Calculations on the cesium manganese nickel fluoride Cs4Mn3NiF12 (space group R-3m) with r2SCAN yield a largest local spin magnetic moment μ_spin of 4.610 μB. With SevenNet-0 (machine-learned potential), we obtain for Pb2ScTaO6 (space group P4/mmm) (at 8 GPa) a mean atomic volume of 13 Å³/atom. Calculations on the tantalum vanadium oxide TaVO5 (space group P2/m) with MACE-MPA-0 (machine-learned potential) yield a mean atomic volume of 12 Å³/atom. When TaVO5 (Pnma) is measured, the volume is 16.19 Å³/atom (diffraction). Calculations on GaAl2PAs2 (space group I-4m2) with PBE0@PBE yield a calculated direct band gap of 2.679 eV. Calculations on the scandium zinc indium oxide ScZnInO4 (space group R3m) (-1% (0001) biaxial strain) with MACE-MPA-0+D3(BJ) (machine-learned potential) yield a strain energy of 2.444 meV atom⁻¹ and a mean in-plane normal stress in the tension-positive convention of -3.115 GPa. With PBEsol, we obtain for the cadmium cobalt oxide CdCo3O4 (space group Pm) (remark: not the ground state) a mean atomic volume of 12 Å³/atom. Calculations on Ga2PSb (space group P-4m2) (on the lattice of In2PSb) with HSE06 yield a calculated electronic band gap of 0.0 eV. Calculations on Li2TaNbO6 (space group R3) (+0.75% biaxial strain in the (11-20) plane) with PBEsol yield a calculated direct band gap of 3.455 eV.